Simulation summary

Compound, Symmetry, System, expt., Functional, Remark, Result
trigonal InGa₂P₂Sb, "P3m1, no. 156", -, -, WC, -, "near-Fermi-level density of states (DOS, window half-width ≈ 0.2 eV) 0.151 states/eV per atom"
orthorhombic SiO₂, "Ima2, no. 46", "biaxial ε∥ = +1.5%, (001) plane", "unstrained SiO2 (P3221): volume = 12.58 Å³/atom (298 K, diffraction)", revPBE+D3, doubtful: it relaxed to a cell whose proportions differ from the given one's by over 8%, V/N 17.2 A^3/atom
alpha-MgCl₂, -, "biaxial ε∥ = +1%, (0001) plane", "unstrained MgCl2 (chloromagnesite, R-3m): a = 3.636, c = 17.666 Å, density = 2.325 g/cm³", PBE+D3(BJ), -, unit cell dimension a 3.653 angstrom; unit-cell parameter c 17.46 angstrom; volumetric mass density 2.350 g/cm^3; average nearest-neighbor distance ⟨dNN⟩ 2.511 angstrom; shortest Cl–neighbor distance in the first coordination shell 2.511 angstrom; distance from Cl to its farthest first-shell neighbor 2.511 angstrom
L12 Pt₃Al, -, -, -, MACE-MPA-0 (machine-learned potential), -, modulus of rigidity (Hill average) 86.42 GPa; VRH Young's modulus 230.8 GPa; elastic stiffness constant C11 308.3 GPa; elastic stiffness constant C12 196.2 GPa; elastic stiffness constant C44 115.5 GPa; polycrystalline Poisson's ratio ν (Hill average) 0.335
trigonal W₃MoCrN₅, "P3m1, no. 156", -1% uniaxial deformation along [0001], -, SevenNet-l3i5 (machine-learned potential), -, V/N 10.1 A^3/atom
monoclinic ordered Ge₀.₁Si₀.₉, "Cm, no. 8", at a pressure of 1.5 GPa, -, Tersoff (force field), -, V/N 20.0 A^3/atom
rock-salt BaS, Fm-3m, at 2 GPa, "BaS (rock salt, Fm-3m) at ambient pressure: band gap = 3.78 eV (indirect)", PBE, -, theoretical band gap 2.27 eV
MgTiO3, P4mm, -, "MgTiO3 (R-3): highest zone-centre phonon = 714 cm⁻¹ (powder, 293 K, Raman spectroscopy)", MACE-MPA-0 (machine-learned potential), without LO-TO splitting, highest-frequency Γ mode without LO–TO splitting 847 1/cm
hexagonal Pd₆GeSi₂, "P6̄, no. 174", -1.5% uniaxial deformation along [0001], -, PET-MAD-S 1.6 (machine-learned potential), -, V/N 14.4 A^3/atom
tetragonal MgSb₂, "I4/mmm, no. 139", -, -, LDA, -, V/N 24.1 A^3/atom
monoclinic Ga₄TeSe₂S, "Cm, no. 8", "biaxial ε∥ = +1.2%, (001) plane", -, LDA, -, theoretical smallest direct gap 0.741 eV
CrTiWN3, P-3m1, -, -, PBEsol, -, magnetic moment 0.32 μB/atom
trigonal CaZn₂P₂, "P3̄m1, no. 164", -, -, PBE, without LO-TO splitting, highest-frequency Γ mode without LO–TO splitting 303 1/cm
W3Mo3B2P2, Amm2, -, -, PBE, -, V/N 13.0 A^3/atom
hexagonal Ba₂CuS₃, "P6̄, no. 174", at the lattice parameters of Ba₂CuSe₃, -, PW91, -, "near-Fermi-level density of states (DOS, window half-width ≈ 0.2 eV) 0.725 states/eV per atom; degree of spin polarisation around EF -49.98 %; maximum atom-resolved spin moment 0.323 μB"
orthorhombic Sr₃Zr₂TiO₉, "Cmmm, no. 65", strained +2.25% in shear between [010] and [100], -, PBEsol, -, directional harmonic mean hole mass ⟨1/mh*⟩⁻¹ 1.395 m_e; strain energy 1.929 meV/atom; shearing stress 2.242 GPa
tetragonal ZrNbCN, "P4/mmm, no. 123", -0.5% uniaxial deformation along [001], -, PBEsol, -, lowest optical phonon frequency at Γ (imaginary shown as negative) 204.5 1/cm
Na2MnFeF6, C2/m, -, -, CHGNet 0.3.0 (machine-learned potential), not the ground state, lowest optical phonon frequency at Γ (imaginary shown as negative) 40.95 1/cm
rutile SnO₂, -, -, volume = 11.91 Å³/atom (diffraction), SCAN, -, V/N 12.0 A^3/atom
rhombohedral LuIn₂GaO₆, "R3, no. 146", at the lattice parameters of ScIn₂GaO₆, -, r2SCANh, -, theoretical smallest direct gap 4.260 eV
ZrSSe, -, "ultrathin sheet, at the lattice parameters of PtSSe", -, HSE06, -, theoretical smallest direct gap 2.007 eV
orthorhombic Cd₃SSeTe, "Imm2, no. 44", at the lattice parameters of Hg₃SSeTe, -, r2SCAN, -, electron effective mass 0.10 m_e
HfZr3W2N6, P-3m1, -, -, MACE-MPA-0 (machine-learned potential), -, "elastic stiffness constant C44 89.18 GPa; polycrystalline Poisson's ratio ν (Hill average) 0.326; longitudinal wave velocity of the polycrystalline aggregate 6.051 km/s; speed of sound (shear waves, polycrystal) 3.074 km/s; Debye characteristic temperature from elastic data 452.8 K"
trigonal ordered Sn₀.₅Si₀.₅O₂, "P3̄m1, no. 164", -, -, r2SCAN, -, V/N 21.8 A^3/atom
cubic Ca₂FeCoO₆, "Fm3̄m, no. 225", -, -, LDA, -, E_f -2.18 eV per atom
rock-salt NaBr, -, "+2.4% biaxial strain in (001), no Poisson relaxation", -, r2SCAN+rVV10, -, strain energy 3.993 meV/atom; ⟨σ∥⟩ (tension positive) 1.275 GPa
Hf2TiSnS8, -, sheet, -, LDA, -, valence band maximum below the vacuum level 6.44 eV
tetragonal KMgYN₂, "P4̄m2, no. 115", at a pressure of 3 GPa, -, LDA, doubtful, directional harmonic mean hole mass ⟨1/mh*⟩⁻¹ 2.272 m_e
rhombohedral ordered PbTe₀.₅S₀.₅, "R3̄m, no. 166", -, -, r2SCAN, without LO-TO splitting, highest-frequency Γ mode without LO–TO splitting 167 1/cm
rhombohedral HfNI, "R3̄m, no. 166", -, -, r2SCAN+rVV10, -, V/N 20.6 A^3/atom
tetragonal Hf₂SnSiO₈, "I4̄m2, no. 119", "+4.5% biaxial strain in (100), no Poisson relaxation", -, PBEsol, -, lowest optical phonon frequency at Γ (imaginary shown as negative) -43.18 1/cm; direction-averaged optical dielectric constant 4.488; long-wavelength index of refraction (isotropic average) 2.119
rhombohedral KVSe₂, "R3m, no. 160", -, -, PBEsol, -, "near-Fermi-level density of states (DOS, window half-width ≈ 0.2 eV) 1.067 states/eV per atom; mean Fermi velocity ⟨vF⟩ 0.947 10⁵ m/s; degree of spin polarisation around EF 100 %; maximum atom-resolved spin moment 1.935 μB"